Simulation summary

NiPd (Cmcm), alternating spin-up and spin-down (001) planes by r²SCAN -> total magnetic moment per atom 0.00 Bohr magnetons per atom
Ta8Ru3Zn (P4/mmm) by PBEsol -> elastic constant C33 323.1 GPa, elastic constant C44 104.1 GPa, VRH Poisson's ratio 0.383
MnRhZr2 (Immm) by PBEsol -> density of states within about 0.4 eV of the Fermi energy 0.644 states/eV per atom, energy per atom referenced to the P4/mmm-ordered phase with 33% unlike pairs 39.19 meV per atom
C2N4O4Se3 (C2/c) by SevenNet-0+D3(BJ) (machine-learned potential) -> formation enthalpy 0.24 eV per atom
TiVGe (I4/mmm) by PBEsol -> density of states within about 0.2 eV of the Fermi energy 0.576 states/eV per atom
CaMoO4 (P4/nbm) by r²SCAN -> V/N 12.9 Å3/atom [experiment: CaMoO4 (I41/a): volume 12.98 Å³/atom (diffraction)]
HfO14Si3Y4 (R-3m) by PBEsol -> formation enthalpy -3.30 eV per atom
Nb2O6Sc (P-1) by PBEsol -> V/N 11.7 Å3/atom
In2Li3 (R-3m), biaxially strained by -1% in the (0001) plane by PBEsol -> V/N 18.1 Å3/atom [experiment: unstrained In2Li3 (R-3m): volume 19.18 Å³/atom (diffraction)]
In3ScZr2 (Cmmm), biaxially strained by -1.2% in the (010) plane by MACE-MPA-0 (machine-learned potential) -> V/N 22.0 Å3/atom
Cr7Mo4NbTa2V2 (I-42m) by SevenNet-l3i5 (machine-learned potential) -> B0 236 GPa
Ag3AsS4 (Pmn21), under an applied pressure of 1 GPa by HSE06 -> cell parameter a 7.834 Å, b 6.956 Å, c lattice constant 6.616 Å, calculated density 4.853 g cm⁻³, average distance from each atom to its closest neighbor 2.308 Å, distance from arsenic to the closest atom in its first coordination shell 2.168 Å [experiment: Ag3AsS4 (Pmn21): a = 7.801, b = 6.973, c = 6.567 Å (diffraction, on the paper's own axes)]